Computed values

compound; symmetry; lab value; method; atomic volume [Å³ per atom]
NaLiSe; Pnma; -; r2SCAN+rVV10; 19.2
TlCl; Cmcm; TlCl (Pm-3m): volume = 29.68 Å³/atom (diffraction); HSE06+D3; 29.7
Hf5GaSb2; I4/mcm; -; DFT-PBE; 20.9
CsAgCl2; Cmme; CsAgCl2 (Cmcm): volume = 29.84 Å³/atom (diffraction); DFT (r2SCAN); 32.5
TlAgF2; C2/c; -; r2SCAN+rVV10; 16.3
Al3BO6; P-1; -; DFT (r2SCAN); 8.2
LiVCl3; P6_322; -; r2SCAN+U; 20.3
half-Heusler LiMgBi; F-43m; -; DFT-PBE; 26.5
lanthanum hydroxide; Pmn2_1; -; r2SCAN+D4; 10.7
Ti3Fe3Si2B; P-62m; -; DFT (r2SCAN); 12.1
La3Mg2SbO9; P1; -; DFT (r2SCAN); 12.7
Li3TaS4; P-43m; -; r2SCAN+rVV10; 27.0
In3GaBr4; Pmm2; -; r2SCAN+rVV10; 30.0
YBiO2(TeO3); Cm; -; r2SCANh; 15.2
NaBa2Ag6; P6/mmm; -; DFT (r2SCAN); 26.8
RuNbI6; F222; -; r2SCAN+rVV10; 33.7
Rb3KSe2; R-3m; -; DFT (r2SCAN); 48.5
VOICl6; P-1; -; r2SCAN+D4; 26.8
LiFeO2; C2/c; -; r2SCAN+U; 9.0
Li2Cu2O3; C2/m; -; DFT (r2SCAN); 9.6
BAsTe3; R3c; -; r2SCAN+rVV10; 30.8
Ge2Sb2TeI5; P3m1; -; r2SCAN+rVV10; 35.6
Zr2V3N3; C2; -; DFT-PBE; 11.9
TlCrF4; P4/mmm; -; DFT (r2SCAN); 15.5